[r²SCAN] CoAgCu intermetallic in P3m1, #156 (remark: not the ground state; doubtful: it includes the strain energy of another functional's geometry): formation energy from the elements = 0.29 eV/atom
[r²SCAN] BaHgGeSe₄ in Ama2, #40, [001]–[010] shear strain: +1.8%: effective mass of electrons = 0.47 m0
[GFN1-xTB (tight binding)] titanium carbide TiC in R3m, #160 (remark: doubtful: it relaxed to a cell whose proportions differ from the given one's by over 8%): mean atomic volume = 12.6 Å^3/atom; vs lab value: TiC (Fm-3m): volume 10.13 Å³/atom (diffraction)
[GGA-PBEsol] CoRuSi4 in P4/mmm: calculated E_gap = 0.00 eV
[GGA-PBEsol] LaNiGa₂ intermetallic in Cmmm, #65, at 3 GPa: cell parameter a = 4.160 Å, unit-cell edge length b = 17.30 Å, unit cell dimension c = 4.133 Å, D_calc = 7.527 g/cm³, mean NN distance = 2.582 Å, shortest center-to-vertex distance in the La coordination polyhedron = 3.162 Å
[GGA-PBEsol] InAlO3 in P63/mmc, +2% biaxial strain in the (0001) plane: effective mass of electrons = 0.26 m0
[LAK] lead tungsten oxide Pb₂WO₅ in C2/m, #12: formation energy from the elements = -2.06 eV/atom
[Tersoff (force field)] Ge₅Si₉ in Cm, #8: wavenumber of the lowest-lying optical phonon at the Brillouin zone centre (negative if imaginary) = 103.5 cm^-1
[PBEsol+U] PbSnO3 in I4/m: hole eff. mass (directional harmonic avg.) = 3.485 m0
[WC] Y₆AlC₂Pb in P4/mmm, #123, biaxially strained by -2% in the (001) plane: N(E_F) = 0.307 states/eV per atom, E(ε) − E(0) = 13.10 meV per atom, avg. in-plane stress (+ = tension) = -4.673 GPa
[r²SCAN+rVV10] AlB₂N₃ in Fmm2, #42: mean atomic volume = 10.0 Å^3/atom
[r²SCAN] hexagonal Ni₂Si: D_calc = 7.552 g/cm³, mean NN distance = 2.311 Å, cell parameter a = 3.873 Å, unit cell dimension c = 4.925 Å, average distance from the Si site to its 11 nearest neighbors = 2.450 Å; vs lab value: density 7.91 g/cm³ (θ, hexagonal, high-temperature), a = 3.797, c = 4.898 Å (NiAs type, high-temperature phase, above 1214 C)
[GGA-PBEsol] Zn4S3Se in P3m1, +1.5% biaxial strain in the (0001) plane: cell parameter a = 3.893 Å, unit cell dimension c = 12.45 Å, D_calc = 4.438 g/cm³, mean NN distance = 2.342 Å, shortest center-to-vertex distance in the Zn coordination polyhedron = 2.323 Å, maximum distance from Zn to its first-shell neighbors = 2.443 Å
[AM05] BeVMn intermetallic in Ama2, #40: DOS within ~0.4 eV of E_F = 0.831 states/eV per atom
[GGA-PBE] lithium zinc chloride Li₆ZnCl₈ in Fm-3m, #225: D_calc = 2.360 g/cm³, mean NN distance = 2.534 Å, cell parameter a = 10.32 Å, average distance from the Zn site to its 6 nearest neighbors = 2.482 Å
[PET-OMat-S (machine-learned potential)] thallium iron oxide TlFeO₃ in R-3c, #167: VRH shear modulus G = 54.23 GPa, modulus of elasticity (Hill average) = 143.9 GPa, largest normal-mode wavenumber at the simulation cell's Brillouin-zone center = 601.6 cm^-1, Poisson's ratio (Voigt–Reuss–Hill average) = 0.327, longitudinal sound speed in the polycrystalline material = 4.988 km/s, shear sound speed (polycrystalline) = 2.531 km/s
[GGA-PBE] Ti3WSi8 in Cm: D_calc = 5.355 g/cm³, mean NN distance = 2.499 Å, cell parameter a = 7.061 Å, unit-cell edge length b = 7.170 Å, unit cell dimension c = 6.993 Å, β angle of the conventional unit cell = 104.7 degrees
[GGA-PBEsol] strontium zirconium titanium oxide Sr₂ZrTiO₆ in Fm-3m, #225: mean atomic volume = 12.9 Å^3/atom
[GGA-PBE] Ni₄GeSi₃ in Pm, #6, +2.4% biaxial (010) strain at constant perpendicular cell length: mean NN distance = 2.331 Å, shortest center-to-vertex distance in the Ni coordination polyhedron = 2.305 Å, maximum distance from Ni to its first-shell neighbors = 2.859 Å
[LDA+U] tungsten vanadium molybdenum oxide WV₂MoO₁₀ in P-4, #81: largest local magnetic moment (spin contribution) = 0.986 μ_B
[PW91] B2 ScAl: DOS within ~0.2 eV of E_F = 0.405 states/eV per atom, avg. Fermi velocity v_F = 4.463 10⁵ m/s
[GGA-PBE] tantalum niobium nitride TaNb₂N₃ in Amm2, #38, +2% axial strain in the [100] direction: cell parameter a = 5.698 Å, unit-cell edge length b = 2.967 Å, unit cell dimension c = 15.41 Å, D_calc = 10.42 g/cm³, mean NN distance = 2.222 Å, shortest center-to-vertex distance in the N coordination polyhedron = 2.215 Å
[GGA-PBE] BN in F-43m (remark: doubtful: it includes the strain energy of another functional's geometry): energy relative to wurtzite = -17.25 meV per atom
[MACE-MPA-0 (machine-learned potential)] rock-salt YBi in Fm-3m, #225: formation energy from the elements = -0.91 eV/atom; vs lab value: formation enthalpy -44 kcal/mol, or -0.954 eV/atom (NaCl type)